First-principles data

compound & space group & system & observed & method & remark & result \\
\hline
Si2 Sn1 & P3̄m1, trigonal & - & - & MACE-MPA-0 (machine-learned potential) & - & V/N 24.7 A^3/atom \\
orthorhombic YVO₃ & - & Pnma symmetry before optimization & volume = 11.14 Å³/atom (diffraction) & GGA-PBEsol & - & V/N 10.9 A^3/atom \\
ordered Na₀.₅Li₀.₅TaO₃ & R3, rhombohedral & - & - & MACE-MPA-0 (machine-learned potential) & without LO-TO splitting & highest-frequency Γ mode without LO–TO splitting 792 1/cm \\
LaLuAl2O6 & P4/mmm & - & - & DFT-LDA & doubtful & reciprocal of the direction-averaged inverse hole effective mass 0.857 mₑ \\